According to r2SCAN+D3(BJ), a freestanding sheet of rhombohedral SbSe₂ [R3̄m, rhombohedral] (4 layers) (remark: doubtful: the result may have an error that comes from the set-up or the analysis) has an electron work function of 5.43 eV. At the HSE06 level, the (001) surface of Hf6CuZn5 [Immm] (20.7 Å film) shows an electron work function of 4.41 eV. At the LDA level, the (10-10) surface of Ni2AgIn [P-3m1] (5.8 Å film) shows an electron work function of 4.48 eV. According to BLYP, the hexagonal Ca₃NiAl₃Si₂ (101̄0) surface [P6̄2m, hexagonal] (11.8 Å film) has an electron work function of 2.13 eV. According to HSE06, the (110) surface of Y4PtIn3 [P4/mmm] (7.5 Å film) has an electron work function of 3.63 eV. At the r2SCAN+SOC level, the tetragonal SrCu₂As₂ (1 0 0) surface [P4/nmm, tetragonal] (10.6 Å film) shows an electron work function of 3.92 eV. At the HSE06 level, the (110) surface of Ti3MoPt [Cmcm] (8.5 Å film) shows an electron work function of 4.02 eV. According to PBEsol, a sheet of NbMoS2Se2 (remark: doubtful) has an electron work function of 5.54 eV. According to HSE06, the orthorhombic LaZn₄ (1 1 0) surface [Cmcm, orthorhombic] (10.6 Å film) has an electron work function of 3.56 eV. At the HSE06 level, the (100) surface of Pt2Pd2Ni5 [C2/m] (10.4 Å film) shows an electron work function of 4.35 eV. According to MS2, the point defect Bi_Sn in a sheet of Sn₂GeS₂Se₄ (25% Bi) (remark: doubtful) has an electron work function of 6.01 eV. At the mBEEF level, the tetragonal ZrNbSb (0 0 1) surface [I4/mmm, tetragonal] (14.9 Å film) shows an electron work function of 3.48 eV. At the HISS+SOC level, the (100) surface of HfPd2Cu [I4/mmm] (7.9 Å film) shows an electron work function of 4.15 eV. According to HSE12s, the monoclinic Sc₆Te₃SeS₂ (0 1 0) surface [C2/m, monoclinic] (11.6 Å film) has an electron work function of 3.02 eV. At the WC level, the (110) surface of Mg2Rh [Cmcm] (12.4 Å film) shows an electron work function of 3.15 eV. According to optB88-vdW, a freestanding sheet of rhombohedral TaSe₂ [R3̄m, rhombohedral] (3 layers) has an electron work function of 4.98 eV. Experimentally, TaSe2 (P63/mmc) has a work function of 5.5 eV (film, 4 layers, in-situ ultraviolet photoemission). According to PBEsol, the (110) surface of EuTiO3Cl [C2/m] (10.7 Å film) has an electron work function of 6.22 eV. At the r²SCAN level, a freestanding sheet of monoclinic Zr₂SeTe₃ [Pm, monoclinic] (2 layers) shows an electron work function of 5.00 eV. At the WC level, the rhombohedral Ba₂Au₃ (101̄1) surface [R3̄m, rhombohedral] (12.2 Å film) shows an electron work function of 1.97 eV. At the PBEsol level, the (110) surface of CaLa2Zn [P4mm] (10.3 Å film) shows an electron work function of 2.92 eV. According to r²SCAN, a (100) slab of SrPd₄Si₄ (about 8 Å thick (on the ordered crystal's own axes), with Ni for the outermost Pd) has an electron work function of 4.21 eV. At the PBEsol level, the orthorhombic FeIr₃Zn₂ (0 1 0) surface [Cmmm, orthorhombic] (19.0 Å film) shows an electron work function of 5.18 eV. According to SCAN+rVV10, the tetragonal HfTaSi (1 0 0) surface [P4/nmm, tetragonal] (11.3 Å film) has an electron work function of 4.30 eV. According to SG4, the tetragonal ThAsS (1 0 1) surface [P4/nmm, tetragonal] (10.7 Å film) has an electron work function of 3.90 eV.